GeSe$_{6}$SrTe (space group P312)
functional: DFT-PBE
remark: doubtful
density of states within about 0.2 eV of the Fermi level: 0.537 states/eV per atom

chalcopyrite As$_{2}$BeSn, +0.5% [110] uniaxial strain
functional: DFT-PBEsol
lowest optical phonon at the zone centre (negative if imaginary): 75.71 cm⁻¹

HfN$_{4}$VZr$_{2}$ (space group Pmm2)
functional: DFT-PBEsol
density: 8.833 g/cm³
mean distance to the nearest neighbour: 2.183 Å
lattice constant a: 3.142 Å
lattice constant b: 4.469 Å
lattice constant c: 6.265 Å
mean distance from the V site to its 6 nearest neighbours: 2.190 Å

FeBiI (space group Pmn21), -2.25% uniaxial strain along [001], other dimensions held
functional: DFT-PBEsol
density of states within about 0.2 eV of the Fermi level: 0.832 states/eV per atom
spin polarisation near the Fermi level: -44.70 %
largest spin moment on one atom: 1.719 μB

PbSn (space group R$\bar{3}$m), optimized from the CuPt prototype
functional: DFT-PBEsol
formation energy: 0.01 eV per atom

SiSn$_{3}$ (space group P$\bar{6}$m2)
functional: DFT (r2SCAN)
formation energy: 0.12 eV per atom

CeIn$_{3}$RhZn$_{2}$ (space group P$\bar{4}$m2), in the unit cell of CeRhCd$_{2}$In$_{3}$
functional: DFT-PBEsol
mean distance to the nearest neighbour: 2.859 Å
mean distance from the Zn site to its 11 nearest neighbours: 3.118 Å

O$_{8}$Ti$_{3}$W (space group P2/m)
functional: DFT-PBEsol
shear modulus (Hill average): 103.1 GPa
Young's modulus (Hill average): 270.1 GPa

hexagonal close-packed rhenium, ε$_{biax}$ = +3% in the (11$\bar{2}$0) plane, all other strains zero
functional: DFT-PBE
lowest optical phonon at the zone centre (negative if imaginary): -65.52 cm⁻¹

Fe2SnSi (space group P-6m2)
functional: DFT (LDA)
remark: doubtful: it includes the strain energy of another functional's geometry
formation energy: -0.18 eV per atom

AlB$_{2}$N$_{2}$P (space group Cm), (001) biaxial strain, ε = -1%
functional: PET-OMat-S+D3(BJ) (machine-learned potential)
volume: 10.9 Å³ per atom

As$_{2}$Ga$_{2}$InSb (space group P3m1), (0001) biaxial strain, ε = +3%
functional: DFT-PBEsol
lattice constant a: 4.344 Å
lattice constant c: 10.18 Å
density: 5.251 g/cm³
mean distance to the nearest neighbour: 2.571 Å
shortest distance from As to its first shell of neighbours: 2.464 Å
longest distance from As to its first shell of neighbours: 2.651 Å

AuSbS2 (space group R-3m)
functional: DFT-PBE
volume: 20.9 Å³ per atom

SnO, sheet, +1% uniaxial strain along a shortest lattice vector
functional: DFT-PBEsol
electron affinity: 2.53 eV

MnP-type iron arsenide (space group Pnma), (100) biaxial strain, ε = -0.75%
functional: DFT-PBE
magnetic moment: 0.00 μB per atom

BiO$_{6}$Sn$_{2}$Ta (space group Amm2)
functional: DFT-PBEsol
volume: 16.2 Å³ per atom

Al$_{2}$GaNP$_{2}$ (space group P3m1), under 1.5 GPa pressure
functional: RPBE
volume: 17.8 Å³ per atom

CaO$_{2}$SeSn (space group Amm2)
functional: DFT (r2SCAN)
remark: doubtful: it includes the strain energy of another functional's geometry
formation energy: -1.66 eV per atom

Al$_{2}$B$_{2}$N$_{3}$P (space group P$\bar{6}$m2)
functional: PBE+D3(BJ)
formation energy: -0.33 eV per atom

CoNiSi$_{4}$ (space group R$\bar{3}$m)
functional: DFT-PBEsol
volume: 12.6 Å³ per atom

MoSn$_{2}$ (space group P6$_{2}$22)
functional: DFT-PBE
formation energy: 0.32 eV per atom

CN$_{2}$Nb$_{2}$Ti (space group P3m1)
functional: DFT-PBEsol
theoretical band gap: 0.00 eV

S$_{4}$Se$_{2}$Sn$_{3}$ (space group Cm)
functional: HSE06@PBE
theoretical band gap: 1.55 eV

strontium (space group Im$\bar{3}$m)
functional: DFT-PBE
volume: 53.9 Å³ per atom
experimental value: Sr (Fm-3m): volume 56.32 Å³/atom (diffraction)

HfTiWN3 (space group P3m1)
functional: PET-OMAD-S (machine-learned potential)
shear modulus (Hill average): 96.53 GPa
Young's modulus (Hill average): 260.6 GPa
elastic constant C11: 391.4 GPa
elastic constant C12: 189.5 GPa
elastic constant C13: 271.4 GPa
elastic constant C33: 366.1 GPa

Cu$_{6}$TaW (space group P$\bar{6}$m2)
functional: WC
theoretical band gap: 0.00 eV

Sn2GeSi (space group P21/m)
functional: DFT (r2SCAN)
theoretical smallest direct gap: 0.209 eV

Br$_{6}$Cs$_{2}$PbSn (space group P4/mmm), in the unit cell of Cs$_{2}$PbSnI$_{6}$
functional: HSE06@PBE
theoretical band gap: 2.32 eV

Cd$_{4}$HgTe$_{5}$ (space group I$\bar{4}$), in the unit cell of HgZn$_{4}$Te$_{5}$
functional: HSE06@PBE
theoretical band gap: 1.61 eV
experimental value: unstrained Cd4HgTe5 (alloy, F-43m): band gap 1.05 eV (300 K, optical transmission)

CoMnNiPd (space group P4mm)
functional: DFT-PBEsol
density of states within about 0.2 eV of the Fermi level: 1.008 states/eV per atom
mean Fermi velocity: 2.501 10⁵ m/s
spin polarisation near the Fermi level: -63.83 %
largest spin moment on one atom: 3.474 μB
Drude plasma energy (mean over directions): 5.325 eV
Drude plasma energy (in the basal plane): 5.527 eV

Ca$_{4}$Ni$_{9}$O$_{17}$ (space group C2)
functional: DFT (r2SCAN)
largest spin moment on one atom: 1.880 μB

HgZnS2 (space group P-3m1)
functional: r2SCAN+D3(BJ)
electron effective mass: 0.12 electron masses